DFT results

compound & symmetry & method & remark & result & measured \\
\hline
Mg3MnSe2Te2 & R3m & PET-OMat-S+D3(BJ) (machine-learned potential) & not the ground state & elastic modulus C44 9.32 GPa; ν (Hill average) 0.381; vL (polycrystal) 3.853 km/s; S-wave velocity of the polycrystalline material 1.689 km/s; θD from elastic constants 185.4 K & - \\
RbIBr2 & P63/mmc & HISS & - & elastic modulus C44 0.25 GPa & - \\
MgTa2Ti & P4/mmm & DFT-PBEsol & - & elastic modulus C44 44.43 GPa & - \\
Cd3Zn4Se7 & R3m & PET-OMat-S (machine-learned potential) & - & elastic modulus C44 18.04 GPa; ν (Hill average) 0.316; vL (polycrystal) 3.832 km/s; S-wave velocity of the polycrystalline material 1.986 km/s; θD from elastic constants 222.8 K & - \\
Pb3CdSTe3 & R3m & PET-MAD-S 1.6 (machine-learned potential) & - & elastic modulus C44 23.82 GPa; ν (Hill average) 0.321; vL (polycrystal) 2.995 km/s; S-wave velocity of the polycrystalline material 1.539 km/s; θD from elastic constants 163.1 K & - \\
LiAlS2 & P-4m2 & PET-OMAD-S (machine-learned potential) & - & elastic modulus C44 19.32 GPa; ν (Hill average) 0.318; vL (polycrystal) 6.048 km/s; S-wave velocity of the polycrystalline material 3.125 km/s; θD from elastic constants 388.4 K & - \\
MgHfZn2 & Fm-3m & DFT-PBEsol & - & elastic modulus C44 70.68 GPa; direction-averaged Drude plasma frequency 4.279 eV; bulk resistivity × MFP, directional mean 18.74 10⁻¹⁶ Ω m²; ν (Hill average) 0.262; vL (polycrystal) 4.457 km/s; S-wave velocity of the polycrystalline material 2.531 km/s & - \\
RhNi2Ag3 & P4/mmm & MACE-MPA-0 (machine-learned potential) & - & elastic modulus C44 74.39 GPa; ν (Hill average) 0.325; vL (polycrystal) 4.268 km/s; S-wave velocity of the polycrystalline material 2.175 km/s; θD from elastic constants 294.7 K & - \\
Mg3IrGa3Ge2 & P-62m & MACE-MPA-0 (machine-learned potential) & - & elastic modulus C44 32.08 GPa; ν (Hill average) 0.350; vL (polycrystal) 3.975 km/s; S-wave velocity of the polycrystalline material 1.911 km/s; θD from elastic constants 243.5 K & - \\
Y3Fe2Cd & P4/mmm & hybrid DFT (HSE06) & doubtful & elastic modulus C44 47.15 GPa; ν (Hill average) 0.251; vL (polycrystal) 4.301 km/s; S-wave velocity of the polycrystalline material 2.479 km/s; θD from elastic constants 283.8 K & - \\
Li2BeSi & F-43m & DFT-PBEsol & - & elastic modulus C44 79.44 GPa; ν (Hill average) 0.127; vL (polycrystal) 9.209 km/s; S-wave velocity of the polycrystalline material 6.019 km/s; θD from elastic constants 868.2 K & - \\
In4AlAsSb4 & R3m & PET-OMat-S (machine-learned potential) & - & elastic modulus C44 16.62 GPa; ν (Hill average) 0.292; Vickers hardness (empirical model) 2.912 GPa; vL (polycrystal) 3.571 km/s; S-wave velocity of the polycrystalline material 1.936 km/s; θD from elastic constants 198.9 K & - \\
LaScGa2 & P4/mmm & PET-OMat-S (machine-learned potential) & - & elastic modulus C44 49.79 GPa; ν (Hill average) 0.340 & - \\
Ba2CuZnSn2 & P-6m2 & PET-OMAD-S (machine-learned potential) & - & elastic modulus C44 20.70 GPa; ν (Hill average) 0.282; vL (polycrystal) 3.296 km/s; S-wave velocity of the polycrystalline material 1.816 km/s; θD from elastic constants 194.2 K & - \\
La2PtAu & R-3m & PET-OMat-S (machine-learned potential) & - & elastic modulus C44 28.06 GPa; ν (Hill average) 0.360; vL (polycrystal) 2.980 km/s; S-wave velocity of the polycrystalline material 1.393 km/s; θD from elastic constants 152.1 K & - \\
Na5CuSb2 & R-3m & PET-OMat-S+D3(BJ) (machine-learned potential) & - & elastic modulus C44 4.71 GPa; ν (Hill average) 0.320 & - \\
La2Zn2GeSn & P-6m2 & PET-OMat-S (machine-learned potential) & - & elastic modulus C44 50.09 GPa; ν (Hill average) 0.218; vL (polycrystal) 4.285 km/s; S-wave velocity of the polycrystalline material 2.574 km/s; θD from elastic constants 289.9 K & - \\
BaAuSnGe2 & I4mm & SevenNet-l3i5 (machine-learned potential) & - & elastic modulus C44 12.67 GPa; maximum zone-centre vibrational frequency of the computational cell 146.8 cm^-1; enthalpy of mixing ΔH_mix from the I4mm end members BaAuSn3 and BaAuGe3 34.27 meV per atom; ν (Hill average) 0.413; vL (polycrystal) 2.968 km/s; S-wave velocity of the polycrystalline material 1.145 km/s & - \\
Nb4TiCN4 & P-6m2 & PET-OMat-S (machine-learned potential) & - & elastic modulus C44 157.7 GPa; ν (Hill average) 0.236; vL (polycrystal) 8.505 km/s; S-wave velocity of the polycrystalline material 4.997 km/s; θD from elastic constants 741.3 K & Nb4TiCN4 (alloy, Fm-3m): Poisson's ratio 0.24 (sound velocity) \\
InGa4BP6 & P3m1 & PET-MAD-S 1.6+D3(BJ) (machine-learned potential) & - & elastic modulus C44 44.39 GPa; ν (Hill average) 0.260; Vickers hardness (empirical model) 7.537 GPa; vL (polycrystal) 6.037 km/s; S-wave velocity of the polycrystalline material 3.437 km/s; θD from elastic constants 423.8 K & - \\
In3PAs2 & I-4m2 & PET-MAD-S 1.6 (machine-learned potential) & - & elastic modulus C44 35.29 GPa; ν (Hill average) 0.308; Vickers hardness (empirical model) 3.887 GPa; vL (polycrystal) 4.191 km/s; S-wave velocity of the polycrystalline material 2.206 km/s; θD from elastic constants 243.4 K & - \\
CdHg2STe2 & P3m1 & PET-OMat-S (machine-learned potential) & - & elastic modulus C44 12.31 GPa; ν (Hill average) 0.337; vL (polycrystal) 2.897 km/s; S-wave velocity of the polycrystalline material 1.436 km/s; θD from elastic constants 149.3 K & - \\
MgCdMo2N4 & P-3m1 & PET-OMat-S (machine-learned potential) & - & elastic modulus C44 47.95 GPa; ν (Hill average) 0.307; vL (polycrystal) 6.821 km/s; S-wave velocity of the polycrystalline material 3.599 km/s; θD from elastic constants 542.9 K & - \\
ZrPt2Cu & I4/mmm & SevenNet-0 (machine-learned potential) & - & elastic modulus C44 47.91 GPa; ν (Hill average) 0.413; vL (polycrystal) 4.243 km/s; S-wave velocity of the polycrystalline material 1.635 km/s; θD from elastic constants 218.4 K & - \\